Computed values

YInGaN3 [C2/m], at 12 GPa by LAK => electron effective mass 0.19 electron masses
Mg3MnZn2O6 [P3m1] by MACE-MPA-0 (machine-learned potential) (remark: not the ground state) => bulk modulus 122 GPa
ordered Ti₀.₅Zr₀.₅O₂ [Cmmm] by PBEsol0 => calculated band gap 4.40 eV; vs experiment: Ti0.5Zr0.5O2 (alloy, Pbcn): band gap = 3.65 eV (diffuse reflectance at room temperature)
Sr₂SnZrO₆ [P4/mmm] by PBEsol => formation energy -2.85 eV per atom
AsSb₃SeTe₅ [Cm] by MACE-MPA-0+D3(BJ) (machine-learned potential) => formation energy -0.07 eV per atom
BaPbNb₂O₆ [I4/mmm] by PBE => density of states within about 0.4 eV of the Fermi level 0.308 states/eV per atom
Nb₃VC₃Si [P3m1], -2% uniaxial strain along [1-100] by r²SCAN => volume 11.9 Å³ per atom
PtAgCuCo [Pmmm] by PET-OMat-S (machine-learned potential) => formation energy 0.15 eV per atom